Calculated properties

When SrTiO3 (Pm-3m) is measured, the smallest direct gap is 3.77 eV (cubic perovskite, single crystal, 300 K, spectroscopic ellipsometry). Calculations on cubic strontium titanium trioxide (Pm3̄m) with RPBE yield a computed smallest direct gap of 2.287 eV. With HSE06@PBE, we obtain for NaAgBr₂ (P4/mmm) (lattice parameters set to NaAgCl₂ values) a computed smallest direct gap of 4.264 eV. With PBEsol, we obtain for La2ScAlO6 (P4/mmm) (on the lattice of La2FeAlO6) a mean distance to the nearest neighbour of 2.011 Å and a mean distance from the Sc site to its 6 nearest neighbours of 1.930 Å. Experiment gives SeO2 (P42/mbc) a volume of 14.75 Å³/atom (286 K, diffraction). Calculations on selenious anhydride (P4₂/mnm) with PET-MAD-S 1.6 (machine-learned potential) yield a volume of 11.7 Å³/atom. With r2SCAN+D3(BJ), we obtain for Mo₂S₃Se (P3m1) a volume of 18.5 Å³/atom. Calculations on FeIr₃Sn₄ (R3) (+0.8% (0001) biaxial strain) with RPBE (remark: not the ground state; doubtful: it includes the strain energy of another functional's geometry) yield an energy relative to the unstrained cell of -3.723 meV/atom. With LDA (VWN), we obtain for Na₂Be₂AsSb (P6̄m2) a computed band gap of 0.69 eV. In the lab, unstrained Ba2ZrTiO6 (alloy, Pm-3m) shows a band gap of 3.3 eV (diffuse reflectance). Calculations on Ba₂ZrTiO₆ (I4mm) (lattice parameters set to Pb₂ZrTiO₆ values) with r2SCAN yield a computed band gap of 2.84 eV. Calculations on MgZn₅Se₆ (Pmm2) with PET-OMAD-S (machine-learned potential) yield a lowest optical phonon at the zone centre (negative if imaginary) of 41.83 cm⁻¹. With rSCAN, we obtain for TaNbAs₂ (Imm2) (+1% (001) biaxial strain) an energy relative to the unstrained cell of 3.593 meV/atom and a mean in-plane stress, positive in tension of 3.334 GPa. Calculations on FeCo₂Si (Fm3̄m) (+0.5% (001) biaxial strain) with PBEsol yield a volume of 10.8 Å³/atom. As measured, unstrained TiO2 (anatase, I41/amd) has an electron mass of 1 m_e (approximate). Calculations on TiO2 (P42/mnm) (on the lattice of GeO2) with PBEsol yield a mean electron mass of 0.75 m_e. Calculations on a two-dimensional (2D) nanosheet of stannous selenide (strained +1.5% along both in-plane axes) with MACE-MPA-0 (machine-learned potential) yield an energy relative to the unstrained cell of 3.234 meV/atom and a mean in-plane stress, positive in tension of 0.711 N/m. With r2SCAN, we obtain for niobium(IV) oxide (C2/m) (-1.2% (100) biaxial strain) a density of states within about 0.4 eV of the Fermi level of 0.262 states/eV per atom, an energy relative to the unstrained cell of 3.468 meV/atom and a mean in-plane stress, positive in tension of -3.030 GPa. Calculations on ζ′-Ag₂Ga with PBEsol yield a volume of 16.3 Å³/atom. Calculations on VSnSe₄ (P3̄m1) (spin-paired calculation) with LDA yield a volume of 21.2 Å³/atom.